First-principles data

We ran HSEsol on monoclinic Cu2GeS3 in Cc and found that its calculated smallest direct gap is 1.210 eV. In the lab, it shows a band gap of 1.59 eV (exciton photoluminescence). When InGaSe2 in P3m1 is calculated with LDA+SOC (remark: doubtful: the gap is so narrow that the bands may be crossed or inverted), the calculated smallest direct gap is 0.104 eV.